Simulation summary

HSE06 run on orthorhombic MgTe2O5 (Pbcn) finished: calculated least direct gap = 3.34 eV, calculated band gap with spin-orbit coupling = 3.29 eV
HSE06 run on monoclinic PaCa2N3 (C2/c) finished: calculated least direct gap = 3.02 eV, calculated band gap with spin-orbit coupling = 2.66 eV
HSEsol run on monoclinic EuAg3MgIr3S8O32 (C2/m) finished: calculated least direct gap = 2.16 eV, density = 5.12 g/cm³, energy above competing phases = 14 meV/atom
HSE06 run on monoclinic TeSe4 (Cc) finished: calculated least direct gap = 1.33 eV [experiment: Te0.2Se0.8 (alloy, P3121): band gap = 1.53 eV (film, transmittance and reflectance)]